DFT results

Compound  Symmetry  System  Functional  Remark  Volume per atom [Å³ per atom]  expt.
BiSb  R3m  -  GGA-PBEsol  -  32.2  -
HfZr2MoN4  Pmm2, no. 25  -  GGA-PBEsol  -  11.2  -
K2Au4CdS4  Ibam, no. 72  (010) plane strained biaxially by +1%  GGA-PBE  -  26.2  unstrained K2Au4CdS4 (Ibam): volume 24.60 Å³/atom (diffraction)
fcc cobalt  -  non-spin-polarized  RPBE  -  10.6  Co (Fm-3m): volume 11.13 Å³/atom (291 K, diffraction)
FeB  Pnma  -3% uniaxial strain along [100]  CHGNet 0.3.0 (machine-learned potential)  -  7.9  unstrained FeB (Pnma): volume 8.23 Å³/atom (300 K, diffraction)
HfTi2NbN4  P4mm, no. 99  (100) plane strained biaxially by -0.75%  GGA-PBEsol  -  10.1  -
Al2B4N5Sb  P3m1, no. 156  -  PBE+D3(BJ)  -  11.3  -
RuIr  P-6m2, no. 187  -  GGA-PBEsol  -  13.7  -
beta-cristobalite silica  Fd-3m, no. 227  [001] axis strained uniaxially by +2.4%  PBE+D3(BJ)  -  17.3  unstrained SiO2 (Fd-3m): volume 15.04 Å³/atom (diffraction)
Ca2CuFeO4  P4/mmm, no. 123  -  GGA-PBEsol  -  11.6  -
CSi3  R3  -  GGA-PBEsol  -  14.5  -
Lu3TaO7  C2221, no. 20  -  MACE-MPA-0 (machine-learned potential)  -  12.9  -
ZrTe2  P-3m1  -  PBE+D3(BJ)  doubtful  28.4  -
GeHg2SnO5  P3m1, no. 156  at p = 4.5 GPa  r2SCAN+D3(BJ)  -  13.4  -
tetragonal barium titanate  P4mm, no. 99  (100) plane strained biaxially by +0.75%  GGA-PBEsol  -  12.8  unstrained BaTiO3 (P4mm): volume 12.81 Å³/atom (298 K, diffraction)
CdZn3Te4  Amm2  -  MACE-MPA-0 (machine-learned potential)  -  31.5  -
MnFe  P4/mmm  -4.5% biaxial strain in the (100) plane  PET-OMat-S (machine-learned potential)  -  10.2  -
Ga3AlN2As2  P3m1, no. 156  at p = 10 GPa  PET-MAD-S 1.6 (machine-learned potential)  -  15.2  -
indium nitride (InN)  F-43m, no. 216  at p = 3 GPa  PET-OMat-S (machine-learned potential)  -  15.7  InN (P63mc) at ambient pressure: volume 15.39 Å³/atom (diffraction)
W6PtAl  Pm-3, no. 200  (001) plane strained biaxially by +0.5%  GGA-PBE  -  15.9  -
NaCl-type lithium bromide  -  -  GGA-PBEsol  -  19.8  volume 20.81 Å³/atom (diffraction)
low kalsilite (KAlSiO4)  -  (0001) plane strained biaxially by +2%  GGA-PBEsol  -  15.0  unstrained KAlSiO4 (P63): volume 14.35 Å³/atom (diffraction)
Zr2Ti2VN5  R-3m, no. 166  (0001) plane strained biaxially by +1.6%  GGA-PBE  -  10.7  -
Ta2Nb3VN6  P3m1, no. 156  [1-100] axis strained uniaxially by +2%  PET-MAD-S 1.6 (machine-learned potential)  -  10.6  -